Computed values

baddeleyite-type hafnium(IV) oxide was studied in PET-MAD-S 1.6 (machine-learned potential), where its average volume per atom equals 11.6 A^3/atom. Measurements on it find a volume of 11.53 Å³/atom (diffraction).

Within RPBE, Sc2In3Ga3O12 [R3] (remark: doubtful) is found to have a hole effective mass (harmonic mean over directions) of 2.411 m_e.

YPt2AlP [P4/nmm] was studied in PBEsol, where its computed VBM–CBM gap equals 0.00 eV.

Within PBEsol, CdHgZn2S4 [P3m1] (ordering with P3m1 symmetry, 40% of pairs unlike) is found to have a configurational energy relative to the ordered P3m1 structure containing 20% unlike pairs of -0.040 meV atom⁻¹.

Fe3CoNi2 [Pmmm] (at 7.5 GPa) was studied in PBEsol, where its magnetization M equals 1.73 Bohr magnetons per atom.

Within LDA, ordered In0.25Al0.75As [Pm] (at 0.5 GPa) is found to have a m_e* of 0.09 m_e.

Within PBEsol, Hf3InN4 [Pm-3m] is found to have an electronic DOS in a window of about ±0.2 eV centered on the Fermi energy of 0.265 states/eV per atom.

Within LDA, an ultrathin sheet of Ge4SSeTe2 is found to have a hole effective mass (harmonic mean over directions) of 0.394 m_e.

Within PBE, RuNiGeSi [P2_1/m] (biaxially strained by +1.5% in the (010) plane) is found to have a longest center-to-vertex distance in the Ge coordination polyhedron of 3.047 Å and a lattice strain Δd/d_0 of the (010) planes of -1.601 %.

Within PET-OMat-S (machine-learned potential), Sr2CoAg [P4/mmm] is found to have a K_0 of 27 GPa.

Within GFN1-xTB (tight binding), hcp Cu [P63/mmc] (-1.2% biaxial strain in the (11-20) plane) is found to have a lowest optical phonon frequency at Γ (imaginary shown as negative) of 69.25 cm^-1.

Nb4TiCN4 [R3m] was studied in PET-OMat-S (machine-learned potential), where its formation energy from the elements equals -1.02 eV per atom.